Benchmark for LiZn (Fd-3m)

### Volume
| source | value | notes |
|---|---|---|
| measured | 15.14 Å³/atom | diffraction |
| LDA | 13.14 Å³/atom | calculated |
| PET-OMAD-S (machine-learned potential) | 13.87 Å³/atom | calculated |
| r2SCAN | 14.2 Å³/atom | calculated |
| PBE | 14.65 Å³/atom | calculated |
| PET-OMat-S (machine-learned potential) | 14.58 Å³/atom | calculated |

### Lattice constant a
| source | value | notes |
|---|---|---|
| measured | 6.222 Å | NaTl type (B32) |
| measured | 6.21 Å | NaTl type |
| LDA | 5.946 Å | calculated |